[PET-OMat-S (machine-learned potential)] ordered MgSc2Sn1.5Si0.5 in Amm2: bulk modulus B0 = 71 GPa
[PBEsol] intermetallic Zr2TiIr2In3 (010) in Amm2, 12.9 Å film: N(E) within ~0.2 eV of EF = 0.609 states/eV per atom
[HSE06] iridium palladium cobalt silicide (IrPdCo2Si2) in P4mm: net spin moment = 0.5 μ_B/atom
[PBEsol] mercury sulfide (HgS) in C2: V/N = 23 Å³/atom [measured: HgS (F-43m): volume = 25.05 Å³/atom (diffraction)]
[HSE06] barium scandium gold selenide (BaScAuSe3) in P21/m, (010)-oriented surface, 8.1 Å film: γ_surf = 0.4 J m-2
[AM05] ordered KI0.5Cl0.5 in P4/mmm: ΘD (elastic) = 161.5 K
[HSE06] yttrium nickel arsenide (YNi4As2) in P42/mnm, neutral missing Y atom (VY), 28-atom cell: N(E) within ~0.4 eV of EF = 0.516 states/eV per atom
[PBEsol] sodium silver phosphide (Na2AgP) in Cmcm, K incorporated on the Na sublattice (KNa), 1 in 16: ΔE_sub = 0.2 eV
[LDA] Li2CN2 in I4/mmm (remark: doubtful: it includes the strain energy of another functional's geometry): E_form = -0.8 eV per atom
[r²SCAN] Cd2MgSSe2 (11-20) in P3m1, 7.8 Å film (remark: doubtful: it includes the strain energy of another functional's geometry): γ_surf = 0.6 J m-2
[r²SCAN+rVV10] Ni7Ge2Si (100) in I4/mmm, 5.4 Å film (remark: doubtful: it includes the strain energy of another functional's geometry): γ_surf = 2.1 J m-2
[HSE06] hafnium titanium indium carbide (Hf2TiInC) in P2/m, Pb incorporated on the In sublattice (PbIn), 1 in 6 (remark: doubtful: it includes the strain energy of another functional's geometry): ΔE_sub = 0.6 eV
[HSE06] calcium magnesium sulfide (CaMgS2) in Cmcm, (001)-oriented surface, 13.7 Å film: theoretical smallest valence-to-conduction band gap at the same k-point = 4.251 eV
[PBEsol] Nb4Co3 in P6/mmm: ΘD (elastic) = 485.0 K
[r²SCAN] tantalum titanium oxide (Ta2TiO6) in P42/mnm, neutral missing Ta atom (VTa), 36-atom cell, from the pure elements: E_f = 1.3 eV
[PBEsol] intermetallic HfTa2Al2 in P4/mbm: E_form = -0.2 eV per atom
[r²SCAN] intermetallic Ca4Ag3Bi8 in P-4m2, neutral missing Ag atom (VAg) (site 3 of 3), 30-atom cell: N(E) within ~0.4 eV of EF = 0.535 states/eV per atom
[MACE-MPA-0 (machine-learned potential)] RbGeO6I in P312, neutral Rb interstitial, 27-atom cell, from the pure elements: E_f = -2.0 eV
[r²SCAN+SOC] Sc2AsSe in P4/mmm, neutral As-on-Se antisite, 32-atom cell, from the pure elements: E_f = 0.4 eV
[vdW-DF-C09] ordered Sb2Se0.5Te2.5 in P2/m: V/N = 31 Å³/atom
[HSE06] intermetallic ScZrIn in P63/mmc (remark: doubtful: the cells may differ in a second way, such as a distortion that only some of them made, so their differences needn't come from the stated change): N(E) within ~0.2 eV of EF = 1.127 states/eV per atom
[TM] Sr2Pt3GaSi4 in P-4m2, neutral Si vacancy (site 3 of 3), 30-atom cell, from the pure elements (remark: doubtful: it includes the strain energy of another functional's geometry): E_f = 1.9 eV
[BLYP] intermetallic MgTiCuIn (110) in P4mm, 10.7 Å film: workfunction = 3.6 eV
[PBEsol] intermetallic MgLaSn in I4/mmm, neutral O at an interstitial site (O_i), 30-atom cell, from the pure elements: E_f = -4.8 eV
[r²SCAN] SnFeLaSrO6 in Pc, Zn incorporated on the Fe sublattice (ZnFe), 1 in 4 (remark: not the ground state): ΔE_sub = 1.4 eV
[MS0] intermetallic AgIn3 in Pm-3m, Mg incorporated on the In sublattice (MgIn) (10-fold site), 1 in 18: ΔE_sub = -0.3 eV
[r²SCAN+rVV10] scandium selenide (ScSe) in P-6m2, (11-20)-oriented surface, 5.4 Å film: γ_surf = 1.1 J m-2
[TM] Ti3CrC2N2 in P4mm, P incorporated on the C sublattice (PC) (next to 1 Cr and 5 Ti), 1 in 8: N(E) within ~0.4 eV of EF = 0.292 states/eV per atom, spin polarization P close to the Fermi level = 0.43 %, M_tot per cell = 0.216 μ_B, maximum local spin moment = 2.286 μ_B
[MACE-MPA-0+D3(BJ) (machine-learned potential)] Bi5SbS2Te7 in Cm, 2D sheet, 1 layer: energy of cleavage = 0.4 J m-2
[TM] CuPtSb in F-43m: N(E) within ~0.4 eV of EF = 0.485 states/eV per atom
[PET-MAD-S 1.6 (machine-learned potential)] hafnium palladium silicide (HfPd2Si2) in I4/mmm: E_form = -0.7 eV per atom
[vdW-DF2] iron aluminum silicide (Fe5Al4Si) in P4/mmm, (110)-oriented surface, 4.0 Å film: net spin moment = 0.8 μ_B/atom